First-principles data

Calculations on a (001) thin film of Ta₃Mo (approximately 11 Å thick, {332} in cubic notation, with tungsten replacing the outermost tantalum) with DFT (PBEsol) yield a density of states N(E) averaged over approximately E_F ± 0.2 eV of 0.795 states/eV per atom.
With PBEsol+SOC, we obtain for UGeO₄ (001) (space group I4₁/a) (slab thickness = 5.5 Å) a net magnetic moment μ of 0.27 μ_B/atom.
With EV93, we obtain for Cu₂SiS₃ (110) (space group Cmc2₁) (slab thickness = 5.4 Å) a VBM depth below vacuum of 4.94 eV.
With hybrid DFT (HSE06), we obtain for a (110) thin film of Ti₄AgZn (~8 Å thick, outermost Ag replaced by Cu) a density of states N(E) averaged over approximately E_F ± 0.2 eV of 0.411 states/eV per atom, a spin polarization near E_F of 16.45 % and a max. atomic spin moment m_s of 1.196 μB.
With DFT (LDA), we obtain for the (010) surface of Co6GaAl5 (space group Cmmm) (18.0 Å film) a workfunction of 5.11 eV.
With DFT (r2SCAN), we obtain for a neutral Mg vacancy defect (VMg) in MgYSn₂ (space group I4̄2m) (32-atom simulation cell) a mean outward relaxation of the nearest neighbours around the defect of -0.034 Å and a greatest distance moved by any host atom of 0.110 Å.
With r2SCAN+rVV10, we obtain for a W-for-Ti substitution (WTi) in ZrTiSe₄ (space group P2/m) (site fraction 1/4) a density of states N(E) averaged over approximately E_F ± 0.4 eV of 0.373 states/eV per atom.
Calculations on a 2D sheet of Li₂TeCl₆ (space group P3̄1m) (layer number N = 1) with r2SCAN+D3(BJ) yield an electron affinity χ of 4.32 eV.
Experimentally, Ti3Ir (Pm-3n) has a volume of 15.64 Å³/atom (diffraction). Calculations on A15 Ti₃Ir with DFT (r2SCAN) yield a V/N of 15.6 Å^3/atom.
Calculations on neutral interstitial Rh (Rhᵢ) in YRhPtSi₂ (space group I4̄m2) (25-atom cell, μ_i = μ_i(pure element)) with PET-MAD-S 1.6 (machine-learned potential) yield an energy of formation of 2.07 eV.
Calculations on a neutral P-on-Al antisite defect (PAl) (site 2 of 3) in GaAl₃PSb₃ (space group R3m) (32-atom cell, μ_i = μ_i(pure element)) with DFT (r2SCAN) yield an energy of formation of 2.03 eV.
Calculations on the (11-20) surface of MnSe (space group P63/mmc) (3.8 Å film) with PBEsol+SOC (remark: not the ground state) yield a γ_surf of 0.41 J/m².
With DFT (r2SCAN), we obtain for Hf₄NbN₄ (space group I4/m) a V/N of 12.6 Å^3/atom.
Calculations on a Sr-for-Rb substitution (SrRb) in Rb₂TeO₂F₄ (space group I4/m) (site fraction 1/8) with hybrid DFT (HSE06) (remark: doubtful: it includes the strain energy of another functional's geometry) yield a ΔE_sub of -0.68 eV.
Calculations on Co₂PtTe₆ (112̄0) (space group P3̄1m) (slab thickness = 13.4 Å) with HSE03 yield a computed electronic band gap of 0.00 eV.
Calculations on Sr substituting for Ca in Ca2RhAgN (space group P4/mmm) (1 in 12) with r2SCAN+D3(BJ)-ATM yield a ΔE_sub of 0.29 eV.
Calculations on a Bi-for-Sn substitution (BiSn) in YZnSn (space group P6₃/mmc) (site fraction 1/12) with DFT (LDA) (remark: doubtful: it includes the strain energy of another functional's geometry) yield a ΔE_sub of 0.39 eV.
Calculations on a La-for-Y substitution (LaY) in Y₂MnIr₄Si₃ (space group P4̄m2) (site fraction 1/8) with hybrid DFT (HSE06) (remark: not the ground state; doubtful: the cell isn't fully relaxed) yield a ΔE_sub of 0.21 eV.
Calculations on Sr2PdAg (space group P21/m) with TASK yield a density of states N(E) averaged over approximately E_F ± 0.2 eV of 0.403 states/eV per atom.
Calculations on a Sn-for-Ge substitution (SnGe) in Mg₃IrGa₃Ge₂ (space group P31m) (site fraction 1/6) with DFT (PBEsol) yield a density of states N(E) averaged over approximately E_F ± 0.4 eV of 0.301 states/eV per atom.
Calculations on a neutral S vacancy defect (VS) (next to 3 Mo and 1 Y) in Chevrel-phase YMo₆S₈ (space group R3̄) (30-atom cell, μ_i = μ_i(pure element)) with hybrid DFT (HSE06) (remark: doubtful: it includes the strain energy of another functional's geometry) yield an energy of formation of 3.28 eV.
Calculations on Mn substituting for Si in Si2N2O (space group Cmc21) (1 in 16) with DFT (r2SCAN) yield a ΔE_sub of 4.21 eV.
With DFT (PBEsol), we obtain for GdCuIn (101̄0) (space group P6̄2m) (slab thickness = 19.2 Å) a workfunction of 3.18 eV.
Calculations on Cd substituting for Mo in Mo (space group Im-3m) (1 in 32) with DFT (LDA) (remark: doubtful: it includes the strain energy of another functional's geometry) yield a ΔE_sub of 1.41 eV.